DFT results

| Compound | Space group | System | Method | Result | observed |
|---|---|---|---|---|---|
| rock-salt NaH | - | - | MACE-MPA-0 (machine-learned potential) | average volume per atom 14.4 Å³/atom | volume = 14.53 Å³/atom (diffraction) |
| SiC | P6_3/mmc, No. 194 | - | DFT-LDA | average volume per atom 8.2 Å³/atom | SiC (R3m): volume = 10.33 Å³/atom (diffraction) |
| LaSi2NbO8 | I-4m2, No. 119 | +1.6% biaxial strain in the (100) plane | DFT (PBEsol) | calculated Eg 2.14 eV | - |
| ordered Ga0.2Al0.8P | Imm2, No. 44 | - | DFT (PBEsol) | average volume per atom 20.4 Å³/atom | - |